DFT results

| formula | symmetry | case | functional | remark | result | experimental value |
|---|---|---|---|---|---|---|
| carborundum | P63mc | 4H polytype, [0001] uniaxial tension, all other stress components zero | r²SCAN | - | transverse strain (along [2-1-10], at 15% tensile strain) -0.4 %; transverse strain (along [2-1-10], at 16.2% tensile strain) -0.4 %; transverse strain (along [2-1-10], at 17.5% tensile strain) -0.3 % | - |
| pair of neutral O and Tc atoms in vacuum | - | lowest-energy electronic solution found | scalar-relativistic r2SCAN | - | highest occupied orbital energy (1 Å apart) -3.61 eV; highest occupied orbital energy (1.1 Å apart) -3.74 eV; highest occupied orbital energy (1.2 Å apart) -3.72 eV; highest occupied orbital energy (1.3 Å apart) -3.79 eV; highest occupied orbital energy (1.4 Å apart) -4.11 eV; highest occupied orbital energy (1.5 Å apart) -4.60 eV | - |
| LiIrGa2 | Fm-3m | - | RPBE | not checked against measurements | electron-phonon coupling constant λ 0.884; transport electron-phonon coupling constant λ_tr 0.883; logarithmic average phonon energy ω_log 8.56 meV | electron–phonon coupling constant = 0.57 (polycrystal, by McMillan's formula, inverted McMillan formula from Tc and the Debye temperature) |
| polar orthorhombic (Pca21) ZrO2 with La on 6.25% of the cation sites, compensating vacancies on 1.56% of the O sites and uncompensated vacancies on 3.12% of the O sites | - | stress-free, one quasi-random Zr30La2O61 cell | PBEsol | not checked against measurements | theoretical band gap (counting any defect levels) 0.29 eV | - |
| underdense amorphous InGaZnO4 of density 5.24 g/cm³ | - | Ga atom (neighbours O at 1.84, 1.85 and 1.95 Å; H at 1.57 Å; nearest metal Ga at 3.10 Å; 1.57 Å from the defect) at an O vacancy holding one H (charge +1; as H on metal; the missing O was bonded to 2 Ga and 1 Zn; nearest metals Ga at 1.9 Å, Zn at 2.7 Å, Ga at 3.1 Å, Zn at 3.2 Å and Ga at 3.3 Å) | LAK on r2SCAN geometries | such values missed their lab check; a learned potential made the glass; the sign means little, as η is near 1 | quadrupole coupling C_Q of ⁷¹Ga 19.4 MHz; field-gradient asymmetry η 0.98 | - |
| interstitially incorporated C close to where the SiO2 film meets the 4H-SiC(1-100) substrate | - | 3.9 Å into the 4H-SiC from interface 1, bonded to 1 C + 2 Si at charge +2, bonded to 1 C + 3 Si at charge -2 | HSE06 | one site in one model | net spin moment (charge state -2) 0.00 μB; length of the C atom's shortest bond, to C (charge state -2) 1.478 Å; intrinsic atomic orbital (IAO) charge of the C atom (charge state -2) -0.88 e | - |
| tetragonal (P42/nmc) ZrO2 with Mg on 6.25% of the cation sites and compensating vacancies on 3.12% of the O sites | - | stress-free, one quasi-random Zr30Mg2O62 cell | r2SCAN+rVV10 | not checked against measurements | shortest edge of the pseudocubic cell 5.078 Å; middle edge of the pseudocubic cell 5.082 Å; longest edge of the pseudocubic cell 5.162 Å | - |
| hydroxylated monoclinic ZrO2(-111), with 4.5 bridging OH per nm², after adsorbing 6.0 HF per nm² | - | 1.33 nm² cell | r2SCAN+rVV10 | a rebuilt layer, which a real surface needn't reach | shift of the vacuum level from the unmodified surface (against the potential deep in the slab) 0.25 eV | - |
| SrHfO3 (perovskite, 8 f.u.) with 1 Ga-for-Hf and 1 Nb-for-Hf substitutions | - | lowest arrangement found, stress-free, space group P-1, pseudocubic axes a ≤ b ≤ c, single domain at 0 K and fixed strain | r2SCAN+rVV10 with PBEsol's Born charges and ε∞ | not checked against measurements | permittivity between fields of ±1 MV/cm (along c) 34.4; polarization induced by 1 MV/cm (along c) 2.96 μC/cm²; energy density stored at 1 MV/cm (along c) 1.48 J/cm³ | - |
| YAlGe | Cmcm | r2SCAN structure, axes a < c < b | LAK | - | mean Fermi velocity 7.69 ×10⁵ m/s | - |
| polar orthorhombic HfO2 containing Zr on 50% of the cation sites in a planar arrangement, adjacent cation planes normal to the b axis being filled in turn | - | polarization flipped uniformly in a stress-free Hf16Zr16O64 cell, polar layers and nonpolar spacers trading roles | HSE06 on r2SCAN+rVV10 geometries | another path to the same state is lower | theoretical band gap (at the transition state) 6.39 eV | - |
| Si3H8* + I* → SiH3SiH2SiH2* + HI* on Si-terminated TaSi2(10-12) | - | - | r2SCAN+rVV10//rev-vdW-DF2 | not checked against measurements; the surface itself rearranges | reaction energy (each species adsorbed separately) 0.69 eV | - |